Computed values

At the r²SCAN level, filled skutterudite LaRh₄P₁₂ shows a V/N of 15.7 Å³ per atom.

According to PBEsol, H6 Th1 Ti2 (space group R3, no. 146) has a V/N of 8.8 Å³ per atom.

According to r2SCAN+rVV10, Al1 Li1 Si1 (space group F-43m, no. 216) has a V/N of 17.2 Å³ per atom. As measured, it has a volume of 17.38 Å³/atom (diffraction).

According to r²SCAN, Co1 Mn3 Sc2 (space group C2/m, no. 12) has a V/N of 15.5 Å³ per atom.